Computed values

Within DFT-r2SCAN, NbHfTiN3 in P3m1, trigonal is found to have a density of states within about 0.2 eV of the Fermi energy of 0.367 states/eV per atom.

A two-dimensional crystal of MoSSe (biaxial strain ε_∥ = -1%) was studied in DFT-HSE06 (remark: doubtful), where its conduction band minimum below the vacuum level equals 4.21 eV.

Within DFT-r2SCAN, Ti2ZrPb3O9 in Pmm2, orthorhombic is found to have a cell volume per atom of 13.6 A^3/atom.

Ti2WVO8 in Cmmm was studied in optB88-vdW (remark: not the ground state), where its magnetic moment per atom equals 0.25 μ_B/atom.

In2W2BC in Amm2, orthorhombic was studied in MACE-MPA-0 (machine-learned potential), where its cell volume per atom equals 15.2 A^3/atom.

SnGe2Si2 in Cm, monoclinic ((001)-plane biaxial strain: +1%) was studied in GFN1-xTB (tight binding), where its ΔE vs. the undeformed cell equals 1.734 meV atom⁻¹ and its mean in-plane stress (negative in compression) equals 1.118 GPa.

In the lab, W (Im-3m) shows a Poisson's ratio of 0.27 (polycrystal, 298 K). In the lab, W (bcc alpha-W, Im-3m) shows a Young's modulus of 387 GPa (surface Brillouin spectroscopy). In the lab, W (bcc, Im-3m) shows a shear modulus of 160 GPa (polycrystal). face-centered cubic W was studied in GFN1-xTB (tight binding) (remark: doubtful: the cell is unstable against strain in DFT), where its Hill-averaged shear modulus G_H equals 31.14 GPa, its Young's modulus E in the Hill approximation equals 90.14 GPa, its single-crystal elastic constant C11 equals 293.4 GPa, its single-crystal elastic constant C12 equals 283.4 GPa, its single-crystal elastic constant C44 equals 81.31 GPa and its Poisson's ratio (Voigt–Reuss–Hill average) equals 0.448.

TiWGe2 in Pmm2, orthorhombic (uniaxial strain ∥ [001]: -2.25%, transverse dimensions constant) was studied in WC, where its density of states within about 0.2 eV of the Fermi energy equals 0.421 states/eV per atom and its mean magnitude of the group velocity on the Fermi surface equals 5.815 10⁵ m/s.

Within DFT-PBE, CuRuTaTi in F-43m, cubic (pressurized to 4 GPa) is found to have a length of lattice vector a of 6.203 Å, a density ρ of 10.95 g/cm^3, an average nearest-neighbour interatomic distance of 2.686 Å, a shortest Cu–neighbor distance in the first coordination shell of 2.686 Å, a maximum distance from Cu to its first-shell neighbors of 2.686 Å and a volume strain ε_V of -1.971 %.

MoW in Cmmm, orthorhombic ([100]–[001] shear strain: +4.5%) was studied in RPBE, where its density of states within about 0.2 eV of the Fermi energy equals 0.549 states/eV per atom, its ΔE vs. the undeformed cell equals 12.12 meV atom⁻¹ and its shear stress σ_s equals 5.451 GPa.

Ti2SrBaO6 in Cm, monoclinic ((001)-plane biaxial strain: +1%) was studied in rigid-ion Morse (force field) (remark: doubtful; without LO-TO splitting), where its highest-frequency Γ mode without LO–TO splitting equals 697 cm⁻¹.

In the lab, GaCd2AgS4 (Pmn21) shows an optical gap of 2.15 eV (orthorhombic, 300 K). wurtz-stannite GaCd2AgS4 was studied in HSE06@PBE, where its theoretical band gap E_g equals 2.16 eV.

SrPtZn in Ima2 (+1.6% biaxial strain in the (001) plane) was studied in DFT (LDA), where its density of states within about 0.2 eV of the Fermi energy equals 0.411 states/eV per atom.

Experiment gives GaN (P63mc) a volume of 11.52 Å³/atom (diffraction). Within MACE-MPA-0 (machine-learned potential), zincblende GaN is found to have a cell volume per atom of 11.7 A^3/atom.

Ir2PbSrO6 in Pmn2_1, orthorhombic was studied in DFT-PBE, where its cell volume per atom equals 12.7 A^3/atom.

Within PET-OMat-S (machine-learned potential), MoZrLi2O6 in R3, rhombohedral is found to have a Hill-averaged shear modulus G_H of 61.02 GPa, a Young's modulus E in the Hill approximation of 152.9 GPa, a single-crystal elastic constant C11 of 182.5 GPa, a single-crystal elastic constant C12 of 53.43 GPa, a single-crystal elastic constant C13 of 65.41 GPa and a single-crystal elastic constant C33 of 197.1 GPa.

Ga7InSe4S4 in Cm, monoclinic (ε_[010] = +2%, uniaxial) was studied in HSE06@PBE, where its theoretical band gap E_g equals 1.64 eV.

Within PBEsol+D3, CaSO4 in F-43m, cubic (pressurized to 3 GPa) is found to have an electron effective mass m* of 0.71 m₀.

Pd2CaGe2 in I4/mmm, tetragonal was studied in DFT (LDA), where its formation energy per atom equals -0.77 eV/atom.

Within PBE0@PBE, SrHfC3N6 in R3 is found to have a theoretical smallest direct gap of 5.797 eV.

PbZnAg2S4 in I-42m, tetragonal ((100) in-plane biaxial strain of +2.4%, no out-of-plane cell relaxation) was studied in DFT-PBE, where its ΔE vs. the undeformed cell equals 8.955 meV atom⁻¹ and its mean in-plane stress (negative in compression) equals 2.414 GPa.

Experimentally, MgO (NaCl-type cubic, Fm-3m) has a bulk modulus of 160 GPa (powder, 300 K, synchrotron XRD in diamond-anvil cell). Within DFT-PBE, sodalite-type MgO is found to have a bulk modulus B_0 of 95 GPa.

When BAs (F-43m) is measured, the volume is 13.63 Å³/atom (diffraction). Within CHGNet 0.3.0 (machine-learned potential), c-BAs is found to have a cell volume per atom of 14.2 A^3/atom.

CoZrGe2 in Pmc2_1, orthorhombic was studied in PET-OMat-S (machine-learned potential), where its cell volume per atom equals 16.5 A^3/atom.

When unstrained NiMnO3 (R-3) is measured, the ordered moment is 2.2 μB (for Mn, neutron diffraction). Within DFT-PBE, ilmenite-type NiMnO3 in R-3, rhombohedral (ε_[1-100] = +1.5%, uniaxial) (remark: not the ground state) is found to have a largest local spin magnetic moment μ_spin of 2.911 μB, a ΔE vs. the undeformed cell of 1.489 meV atom⁻¹ and a uniaxial stress (tension positive) of 3.468 GPa.

A sheet of Sb2Se2Te was studied in DFT-r2SCAN, where its length of lattice vector a equals 4.125 Å, its average nearest-neighbour interatomic distance equals 2.912 Å and its thickness between the outermost atoms equals 6.949 Å.

Within DFT (LDA), Ta2MoWS8 in P3m1, trigonal ((0001) in-plane biaxial strain of -1.5%, no out-of-plane cell relaxation) is found to have a theoretical band gap E_g of 0.00 eV.

Within PET-OMat-S (machine-learned potential), Ir2ReYSi2 in Cmmm, orthorhombic is found to have a cell volume per atom of 16.6 A^3/atom.

Within rigid-ion Morse (force field), Cu2O in Pn-3m, cubic (uniaxial strain ∥ [110]: +2%, transverse dimensions constant) is found to have a ΔE vs. the undeformed cell of 2.064 meV atom⁻¹ and a uniaxial stress (tension positive) of 2.527 GPa.

ZnMgS2 in R3m, rhombohedral was studied in DFT (LDA), where its theoretical smallest direct gap equals 2.398 eV.

TiWTaN3 in Cm, monoclinic (ε_[010] = -0.5%, uniaxial) was studied in CHGNet 0.3.0 (machine-learned potential), where its ΔE vs. the undeformed cell equals 0.155 meV atom⁻¹ and its uniaxial stress (tension positive) equals -1.018 GPa.

rhombohedral perovskite CsGeI3 was studied in MACE-MPA-0 (machine-learned potential), where its Hill-averaged shear modulus G_H equals 5.89 GPa, its Young's modulus E in the Hill approximation equals 15.07 GPa, its single-crystal elastic constant C11 equals 20.31 GPa, its single-crystal elastic constant C12 equals 7.43 GPa, its single-crystal elastic constant C13 equals 7.91 GPa and its single-crystal elastic constant C33 equals 15.91 GPa.